Calculations on ordered Ba0.5Sr0.5F2 (P4/nmm) with PBEsol yield an ε(0) of 7.9. Calculations on KNO3 (R3m) (uniaxial strain ∥ [1-100]: +2%) with PBE yield an ε(0) of 5.1. When unstrained KNO3 (Pnma) is measured, the static permittivity is 5 (293 K). With r²SCAN+D3(BJ), we obtain for anatase (TiO2) (biaxially strained by -2% in the (001) plane) an ε(0) of 33.6. As measured, unstrained TiO2 (anatase, I41/amd) has a static permittivity of 31 (average over directions). With PBE, we obtain for Hg2ZnSe3 (C2) (remark: doubtful) an ε(0) of 15.8. Calculations on Al3PAs2 (I-4m2) with PBEsol yield an ε(0) of 11.2. Calculations on K2NaAlF6 (Fm-3m) (biaxially strained by +2% in the (110) plane) with PBEsol yield an ε(0) of 8.0. With PBE, we obtain for NaCl-type NaBr (+1.5% biaxial (111) strain at constant perpendicular cell length) an ε(0) of 7.5. Measurements on unstrained NaBr (NaCl type, Fm-3m) find a static permittivity of 6.4 (infrared reflectivity oscillator fit). Calculations on ordered Hf0.5Zr0.5O2 (P21/c) with PBEsol yield an ε(0) of 30.8. In experiments on Hf0.5Zr0.5O2 (orthorhombic Pca2_1 (ferroelectric), Pca21), the static permittivity is 32 (film, 10 nm, 300 K, capacitance-electric field measurement). With PBEsol, we obtain for YGaN2 (R-3m) an ε(0) of 50.8. With PBEsol, we obtain for ScAl5N6 (C2/m) (uniaxial strain ∥ [010]: +1%) an ε(0) of 24.5. With PBE, we obtain for α-GaN (biaxially strained by +2.4% in the (11-20) plane) (remark: doubtful) an ε(0) of 11.7. Experimentally, unstrained GaN (2H, P63mc) has a static permittivity of 8.9. Calculations on MgO (Fm-3m) (+4.5% biaxial strain in the (111) plane) with PBE yield an ε(0) of 14.9. Experiment gives unstrained MgO (Fm-3m) a static permittivity of 9.65 (298 K, dielectric measurement). Calculations on hexagonal La2O2S with PBEsol yield an ε(0) of 16.3. With PBEsol, we obtain for LiNbO3-type LiTaO3 an ε(0) of 40.9. Measurements on it find a static permittivity of 43.4 (corundum, single crystal, 298 K, free permittivity, approximate). Calculations on Sr2TiSnO6 (I4/m) with PBE yield an ε(0) of 35.5. With LDA, we obtain for CsCl-type KBr (at 4 GPa) an ε(0) of 5.8. As measured, KBr (Fm-3m) at ambient pressure has a static permittivity of 4.78 (298 K, at 2 MHz). With PBEsol, we obtain for ordered In0.25Ga0.25Al0.5N (Cm) (under uniaxial strain of +2.4% in the [010] direction, other dimensions fixed) an ε(0) of 10.5. With r2SCAN, we obtain for NaYAsBr (R3m) an ε(0) of 13.6. With PBEsol, we obtain for ordered In0.5Ga0.25Al0.25N (I-4) (remark: doubtful) an ε(0) of 11.8. With PBE, we obtain for TiSiC2 (P3m1) (uniaxial strain ∥ [0001]: -2%) an ε(0) of 19.3. Calculations on Al2O3 (R3m) (uniaxial strain ∥ [0001]: +1.6%) with PBE yield an ε(0) of 17.0. Experiment gives unstrained Al2O3 (corundum, R-3c) a static permittivity of 9.8 (substrate ceramic). With PBEsol, we obtain for ordered Ge0.25Si0.75O2 (Cmmm) (+1% biaxial (001) strain at constant perpendicular cell length) an ε(0) of 12.4. Calculations on LiHS (Pmc21) (uniaxial strain ∥ [010]: -3%) with PBEsol yield an ε(0) of 5.8. Calculations on ordered WS0.5Se1.5 (P3m1) with PBE+D3(BJ) yield an ε(0) of 13.0. With PBE, we obtain for HfSnO4 (Cmmm) (biaxially strained by +3% in the (001) plane) an ε(0) of 20.4. Calculations on Mg3CdO4 (Pm-3m) (-1% biaxial strain in the (110) plane) with PBEsol yield an ε(0) of 17.4. With r2SCAN, we obtain for zircon-type ZrSiO4 an ε(0) of 12.4. In experiments on it, the static permittivity is 12 (zircon, ceramic, approximate value). With PBEsol, we obtain for B3Sb2As (Imm2) (biaxially strained by -1.5% in the (001) plane) (remark: doubtful) an ε(0) of 11.5. With PBEsol, we obtain for Cd3BeSe3Te (P3m1) (remark: doubtful) an ε(0) of 10.5. Calculations on ilmenite-type KSbO3 with PBEsol yield an ε(0) of 7.5. Calculations on NaBiS2 (R-3m) with PBEsol yield an ε(0) of 38.8. Calculations on BeZn2SSe2 (P3m1) with r2SCAN yield an ε(0) of 9.2.